Compound	Space group	System	Theory	Remark	Result	measured
tetragonal Al3NiLa	I4mm, No. 107	-	r²SCAN	-	density of states within about 0.2 eV of the Fermi level 0.533 states/eV per atom; Drude plasma energy (mean over directions) 4.486 eV; Drude plasma energy (in the basal plane) 4.607 eV; Drude plasma energy (along c) 4.231 eV; resistivity times mean free path, ρλ (mean over directions) 13.52 10⁻¹⁶ Ω m²; resistivity times mean free path, ρλ (in the basal plane) 13.10 10⁻¹⁶ Ω m²	-
rhombohedral dibismuth tritelluride	R-3m, No. 166	uniaxial strain ε = +1.5% along [11-20]	r2SCAN+D3(BJ)	-	lattice constant c 31.17 Å; density 7.574 g/cm³; mean distance to the nearest neighbour 3.097 Å; shortest distance from Bi to its first shell of neighbours 3.058 Å; longest distance from Bi to its first shell of neighbours 3.262 Å; mean transverse strain -0.527 %	unstrained Bi2Te3 (hexagonal, R-3m): density 7.859 g/cm³ (298 K); unstrained Bi2Te3 (rhombohedral, R-3m): a = 4.38, c = 30.5 Å
tetragonal Al2Au3Sc	P4/mmm, No. 123	-	rSCAN	-	density of states within about 0.2 eV of the Fermi level 0.349 states/eV per atom	-
tetragonal Al2PtNb	P4/mmm, No. 123	-	GGA-PBEsol	without LO-TO splitting	top optical phonon 343 cm⁻¹	-
Mg3Zn3HfO8	C2/m	-	r2SCAN+D3(BJ)	without LO-TO splitting	top optical phonon 680 cm⁻¹	-
rhombohedral LuNa3I6	R3, No. 146	-	GGA-PBEsol	-	energy of formation -1.5 eV per atom	-
orthorhombic indium orthoniobate	Pnc2, No. 30	under biaxial strain of -2.4% in the (001) plane	r2SCAN+D3(BJ)	without LO-TO splitting	top optical phonon 861 cm⁻¹	unstrained InNbO4 (P2/c): highest zone-centre phonon 817 cm⁻¹ (powder, Raman spectroscopy)
tetragonal MoRb2OBr5	I4mm, No. 107	-	DD-PBE0	-	largest spin moment on one atom 0.492 μB	-